K3P (P63/mmc); r²SCAN; mean atomic volume: 35.0 Å^3/atom
ordered Zr₀.₅Hf₀.₅WSi₂ (No. 6); GGA-PBEsol; E_f: -0.41 eV atom⁻¹
TaNb₃CB₃ (No. 160); MACE-MPA-0 (machine-learned potential); modulus of rigidity (Hill average): 184.9 GPa; E_VRH: 458.5 GPa; elastic stiffness c11: 528.7 GPa; elastic stiffness c12: 163.4 GPa; elastic stiffness c13: 194.0 GPa; elastic stiffness c33: 484.0 GPa
Na₂CuCl₃ (No. 164); PET-MAD-S 1.6 (machine-learned potential); mean atomic volume: 19.8 Å^3/atom
La₂Zr₂O₇ (No. 227); GGA-PBE; mean atomic volume: 14.6 Å^3/atom [expt.: volume = 14.26 Å³/atom (diffraction)]
CaCr₄S₈ (No. 166), ferromagnetic; GGA-PBE; magnetic moment per atom: 0.77 μB per atom
ordered Hf₀.₇₅Zr₀.₂₅O₂ (No. 115); HSE03; calculated band gap Eg: 5.69 eV
PtNi₂ (No. 71); r²SCAN; density of states within about 0.2 eV of the Fermi energy: 1.136 states/eV per atom; average electron speed at the Fermi level: 3.223 10⁵ m/s; spin polarisation near the Fermi level: -74.57 %; largest on-site spin moment: 0.829 μB
AlCu (No. 129); WC; mean atomic volume: 13.2 Å^3/atom [expt.: AlCu (C2/m): volume = 14.03 Å³/atom (diffraction)]
ordered Sb₂S₁.₅Te₁.₅ (No. 12), (001) in-plane biaxial strain of -2%; LDA; E_strain: 5.083 meV per atom; mean biaxial stress (tension positive): -1.490 GPa
HfZrO4 (P-4m2), at 16 GPa; GGA-PBEsol; a-axis length: 3.503 Å; length of lattice vector c: 4.996 Å; mass per unit volume: 9.038 g/cc; average nearest-neighbor distance ⟨dNN⟩: 2.065 Å; minimum first-shell distance around O: 2.059 Å; distance from oxygen to the furthest atom in its first coordination sphere: 2.070 Å
Ca₂LaCP (No. 99), at p = 2 GPa; LDA; calculated band gap Eg: 0.00 eV
IrCu₃ (No. 65), at p = 8 GPa; r²SCAN; a-axis length: 2.661 Å; lattice parameter b: 4.350 Å; length of lattice vector c: 8.425 Å; mass per unit volume: 13.04 g/cc; average nearest-neighbor distance ⟨dNN⟩: 2.445 Å; minimum first-shell distance around Ir: 2.550 Å
MgInGaSnN₄ (No. 6); GGA-PBEsol; compression modulus: 140 GPa
ordered HTa₀.₅Nb₀.₅O₃ (No. 146); GGA-PBE; electron effective mass m*: 0.72 mₑ
ZrNiGe₂Si₂ (No. 5); PET-OMat-S (machine-learned potential); E_f: -0.13 eV atom⁻¹
ordered Na₀.₅Li₁.₅Se (No. 67); GGA-PBEsol; E_f: -0.91 eV atom⁻¹
Ba4Nb2O9 (P63/m), +1.6% biaxial strain in the (0001) plane; GGA-PBEsol; lattice strain Δd/d0 of the (0001) planes: -1.772 %
RuNbN₂ (No. 141); r²SCAN; density of states within about 0.2 eV of the Fermi energy: 0.649 states/eV per atom
FeNi (No. 123), lattice fixed to that of FePt; GGA-PBEsol (remark: without LO-TO splitting); maximum zone-center phonon frequency (no LO-TO splitting): 177 1/cm
Ga₅AlP₆ (No. 8), (001) in-plane biaxial strain of +1%; GGA-PBEsol; a-axis length: 6.731 Å; lattice parameter b: 11.66 Å; length of lattice vector c: 6.645 Å; mass per unit volume: 3.798 g/cc; average nearest-neighbor distance ⟨dNN⟩: 2.358 Å; minimum first-shell distance around Ga: 2.357 Å
ordered MoS₀.₇₅SeTe₀.₂₅ (No. 8), +0.8% [010] uniaxial strain; PBE+D3(BJ); mean atomic volume: 19.5 Å^3/atom
MoSSe, sheet, -1.5% uniaxial strain in its plane, at right angles to a shortest lattice vector; GGA-PBEsol (remark: doubtful); electron effective mass m*: 0.69 mₑ
fluorite ZrO₂, at p = 2.5 GPa; GGA-PBEsol; reciprocal of the direction-averaged inverse hole effective mass: 0.701 mₑ